DFT results

CaAl2HfO6 [No. 61]
functional: r²SCAN
enthalpy of formation: -3.47 eV per atom

MnTaNb2S6 [P21]
functional: r²SCAN+rVV10
density ρ: 5.49 g/cm^3
decomposition energy ΔE_d (compound minus competing phases): 125 meV atom⁻¹
cohesive energy E_c: 5.58 eV per atom
density of states at the Fermi level: 0.06 per eV per atom

AcTiO3 [Pm-3m]
functional: r²SCAN
enthalpy of formation: -3.50 eV per atom

Y2ScBi2Te (20-21) surface [No. 194]
functional: r²SCAN
surface energy γ: 0.78 J m-2

Be6Al2O9 [No. 157]
functional: HSE
atomic volume: 7.5 Å³/atom

Co2Al2Si3 [C2/m]
functional: r²SCAN
enthalpy of formation: -0.33 eV per atom

indium trifluoride [No. 167]
functional: r²SCAN
density ρ: 4.82 g/cm^3
cohesive energy E_c: 4.06 eV per atom
expt.: density 4.39 g/cm³ (hexagonal, 298 K), cohesive energy 4.31 eV per atom (heats of formation)

LaYIn4 [No. 191]
functional: r²SCAN
density ρ: 7.11 g/cm^3
decomposition energy ΔE_d (compound minus competing phases): 29 meV atom⁻¹
cohesive energy E_c: 3.55 eV per atom
density of states at the Fermi level: 0.54 per eV per atom

ε-Ag3Sn [Pmmn]
functional: r²SCAN+rVV10
enthalpy of formation: 0.00 eV per atom
expt.: formation enthalpy -18.76 kJ/mol (298.15 K, solid-state EMF at 327-427 K)

Cu2GeSb2S6 [No. 5]
functional: optB86b-vdW
net magnetization: 0.00 μB/atom

ScSiBi4 [C2/m], no spin
functional: r²SCAN+rVV10
atomic volume: 29.4 Å³/atom

Hf2Ta4Co6Si [No. 166]
functional: r²SCAN
density ρ: 13.52 g/cm^3
decomposition energy ΔE_d (compound minus competing phases): 62 meV atom⁻¹
cohesive energy E_c: 6.28 eV per atom
density of states at the Fermi level: 0.59 per eV per atom